Simulation summary

We ran r2SCAN+rVV10 on Rb$_2$CoI$_4$ (space group P2$_1$/m) and found that its calculated energy band gap is 1.8 eV.

When RhTeCl (space group C2/m) is calculated with r2SCAN+rVV10, the calculated energy band gap is 0.9 eV. Experimentally, RhTeCl (C2/m) has a band gap of 0.7 eV (295 K, transmission EELS excitation onset).

When Sr$_3$LaP$_3$ (space group C2) is calculated with r2SCAN, the calculated energy band gap is 1.4 eV.

We ran HSE06 on Na$_2$LuBiS$_4$ (space group I-4m2) and found that its calculated energy band gap is 1.5 eV.

When lutetium oxyfluoride (space group R-3m) is calculated with HSE06+D3, the calculated energy band gap is 7.0 eV.

We ran r2SCAN+rVV10 on BiNb$_2$S$_4$ (space group P-3m1) and found that its calculated energy band gap is 0.0 eV.

When ordered Mg$_{0.75}$Cd$_{0.25}$S (space group Pmn2$_1$) is calculated with HSE06, the calculated energy band gap is 3.9 eV.

We ran r2SCAN on SmZn$_3$As$_4$ (space group R3m) (remark: 4f levels left out) and found that its calculated energy band gap is 0.0 eV.

We ran r2SCAN on beryllium oxide (space group P6$_3$mc) and found that its calculated energy band gap is 8.5 eV. Measurements on BeO (wurtzite, P63mc) find a band gap of 10.6 eV.

We ran HSE06 on tetragonal lead tin fluoride (space group P4/nmm) and found that its calculated energy band gap is 4.3 eV. Experiment gives PbSnF4 (fluorite, Fm-3m) a band gap of 3.5 eV (quenched to room temperature).

When In3GaP4 (space group I-42m) is calculated with DD-r2SCANH with spin-orbit coupling, the calculated energy band gap is 1.7 eV. Experimentally, In0.75Ga0.25P (P63mc) has a band gap of 1.6 eV (nanostructure, 10 K, photoluminescence assigned to band-to-band emission).

We ran r2SCAN+D4 on WTeSe (space group P6$_3$mc) and found that its calculated energy band gap is 1.0 eV.

We ran r2SCAN on Li$_2$AgF$_6$ (space group P2$_1$/c) and found that its calculated energy band gap is 0.6 eV.

When Mn$_6$Pt$_9$Ga$_4$ (space group P-4m2) is calculated with r2SCAN, the calculated energy band gap is 0.0 eV.

When Cu$_2$ZnSiTe$_4$ (space group I-4) is calculated with r2SCANh, the calculated energy band gap is 1.3 eV. Measurements on Cu2ZnSiTe4 (tetragonal, I-42m) find a band gap of 1.47 eV.

When BaCdSiS$_4$ (space group I-4) is calculated with HSE06, the calculated energy band gap is 3.5 eV.

We ran HSE06 on Ba2CdSb2 (space group Cmc21) and found that its calculated energy band gap is 1.1 eV.

We ran PBE on gallium phosphate (space group I4$_1$/amd) and found that its calculated energy band gap is 2.9 eV. In the lab, GaPO4 (P3121) shows a band gap of 7.1 eV.

We ran DD-r2SCANH with spin-orbit coupling on tantalum pentoxide (space group I4$_1$/amd) and found that its calculated energy band gap is 4.5 eV. Measurements on Ta2O5 (phase not stated) find a band gap of 3.85 eV (crystalline).

When RbNaSnS$_2$ (space group Pnma) is calculated with r2SCAN+rVV10, the calculated energy band gap is 0.8 eV.

When Ba2TiPoO6 (space group R3) is calculated with HSE06, the calculated energy band gap is 3.5 eV.

When Cs$_3$Co$_2$O$_5$ (space group P2$_1$2$_1$2$_1$) is calculated with HSE06, the calculated energy band gap is 2.7 eV.

When tin(II) iodide (space group C2/m) is calculated with HSE06, the calculated energy band gap is 2.2 eV. Measurements on it find a band gap of 2.4 eV.

When Pd$_3$BrCl$_5$ (space group Cm) is calculated with HSE06, the calculated energy band gap is 2.1 eV.